First-principles data

Q: What does PET-OMat-S (machine-learned potential) give for tetragonal aluminum indium gallium telluride AlIn2GaTe4 (space group I422, tetragonal)?
A: The max. Γ phonon freq. (computed cell) is 178.4 cm^-1.

Q: What does GGA-PBEsol give for cubic Co-Pt compound Co3Pt (space group Pm-3m, cubic)?
A: The lattice parameter a is 3.603 angstrom, the density is 13.20 g cm⁻³, the mean nearest-neighbour distance is 2.548 angstrom and the shortest nearest-neighbor distance is 2.548 angstrom.
Measurements on it find a = 3.664 Å.

Q: What does PET-OMAD-S (machine-learned potential) give for the (11-20) face of rhombohedral Si3C (space group R3m, rhombohedral) (slab thickness = 9.9 Å)?
A: The surface formation energy is 0.90 J m⁻².

Q: What does HSE06@PBE give for a gallium atom occupying a carbon lattice site (Ga_C) in trigonal cesium palladium carbide Cs2PdC2 (space group P-3m1, trigonal) (1 of 12 replaced) (remark: doubtful)?
A: The calculated width of the largest electronic gap close to EF is 0.912 eV and the calculated electronic gap between occupied and empty levels is 0.912 eV.

Task: estimate the GGA-PBE result for the (11-20) surface of HfNbAlC (space group P-3m1) (4.8 Å film).
Answer: surface formation energy 2.36 J m⁻²

Q: What does PBE+D3(BJ) give for monoclinic ordered Ge0.5Si0.5P (space group Cm, monoclinic)?
A: The volume is 19.5 Å³ per atom.

Q: What does EAM (force field) give for the (111) face of bcc Fe (slab thickness = 9.0 Å)?
A: The surface formation energy is 2.00 J m⁻².
When Fe (Im-3m) is measured, the mean surface energy is 2.17 J/m².

Task: estimate the PBEsol+D3(BJ) result for the (100) surface of β-tin-type InSb (space group I-4m2) (8.7 Å film).
Answer: calculated Eg 0.00 eV
In experiments on bulk InSb (F-43m), the band gap is 0.16 eV.

Q: What does MACE-MPA-0+D3(BJ) (machine-learned potential) give for monoclinic AlIn5Ga2Te3Se5 (space group Pm, monoclinic)?
A: The shear modulus (VRH average) is 14.06 GPa, the VRH-averaged elastic modulus E is 35.93 GPa, the max. Γ phonon freq. (computed cell) is 346.4 cm^-1, the excess enthalpy over a mechanical mixture of Pm In6Ga2Te3Se5 and Pm Al6Ga2Te3Se5 is 7.899 meV/atom and the Poisson's ratio (Voigt–Reuss–Hill average) is 0.278.

Task: estimate the r²SCAN result for the (100) face of tetragonal rutile SnO2 (slab thickness = 7.2 Å).
Answer: electron affinity χ 6.30 eV
As measured, SnO2 (P42/mnm) has an electron affinity of 4.9 eV.

Q: What does DFT-LDA give for the (010) surface of MnFe3 (space group C2/m) (3.6 Å film) (remark: doubtful)?
A: The mean nearest-neighbour distance is 2.207 angstrom, the slab thickness between the outermost nuclei is 2.193 angstrom and the shortest nearest-neighbor distance is 2.061 angstrom.

Q: What does GGA-PBE give for orthorhombic InGa3Sb2As2 (space group Amm2, orthorhombic)?
A: The average distance from As to its 4 nearest neighbors is 2.587 angstrom.